Computed values

According to DFT-r2SCAN, ordered In₀.₅Ga₀.₅Te [I222, #23] has a calculated smallest direct gap of 0.267 eV.
According to HSE06@PBE, LiSr2ReO6 [Fm-3m] (on the lattice of LiBa2ReO6) has a calculated smallest direct gap of 3.486 eV.
According to PBEsol+D3(BJ), Ga₆AlSb₂As₅ [Cm, #8] has a calculated smallest direct gap of 0.343 eV.
According to HSE06@PBE, MgZn2O3 [Cm] (-1% uniaxial strain along [010]) has a calculated smallest direct gap of 3.135 eV. Measurements on MgZn2O3 (alloy, P63mc) find a band gap of 3.99 eV (film, optical transmission).
According to HSE06@PBE, CdMgZn₂Se₄ [P4̄2m, #111] (biaxially strained by +0.8% in the (110) plane) has a calculated smallest direct gap of 2.015 eV.
At the DFT-PBEsol level, ordered Zr₀.₇₅Hf₀.₂₅O₂ [Amm2, #38] (biaxially strained by +0.75% in the (001) plane) shows a calculated smallest direct gap of 4.018 eV.
At the HSE06@PBE level, ordered CdSe₀.₅Te₀.₅ [P3m1, #156] (biaxially strained by -1% in the (112̄0) plane) shows a calculated smallest direct gap of 0.985 eV.
According to rVV10, Sc₂Ge₂Se₂S₃ [P3m1, #156] (biaxially strained by +0.5% in the (0001) plane) has a calculated smallest direct gap of 0.948 eV.
At the GW (G₀W₀@PBEsol) level, GeSi₂O₆ [C2, #5] (+2.4% strain applied along the [001] axis) shows a calculated smallest direct gap of 8.002 eV.
According to GW (G₀W₀@PBE), lithium hexafluoroarsenate (LiAsF₆) [R3̄, #148] (biaxially strained by +1.6% in the (0001) plane) has a calculated smallest direct gap of 10.67 eV.
At the rev-vdW-DF2 level, tungsten hexachloride (WCl₆) [Im3̄m, #229] (biaxially strained by +1% in the (001) plane) shows a calculated smallest direct gap of 1.962 eV.
At the DFT-PBEsol level, TaVO₅ [Cm, #8] (+1.5% strain applied along the [100] axis) shows a calculated smallest direct gap of 1.719 eV.